- MnCu2Zn6 (space group C2/m), (010) surface, 3.8 Å film: DFT-HSE06 (remark: not the ground state) computed E_g 0.00 eV
- InSb-IV (space group Cmcm): MS1 computed E_g 0.00 eV; vs expt.: InSb (F-43m): band gap 0.16 eV
- Mo1 Re1 S9 Te1 W3 (space group Cm): r2SCAN+D3(BJ) computed E_g 0.00 eV
- Be6 Cd1 Hg1 S8 (space group F-43m): DFT-HSE06 computed E_g 3.61 eV
- Au1 Mg3 Zn2 (space group P4/mmm), (110) slab, 7.0 Å thick film: DFT-HSE06 computed E_g 0.00 eV
- perovskite GdNiO3 (space group Pnma), (100) slab, 5.5 Å thick film: DFT-PBEsol computed E_g 0.21 eV
- B1 Ca1 N3 Sr2 (space group P4/mmm): DFT-PBEsol computed E_g 0.85 eV
- Al4 Ni3 Ru2 Ti1 (space group P4mm): DFT-HSE06 computed E_g 0.00 eV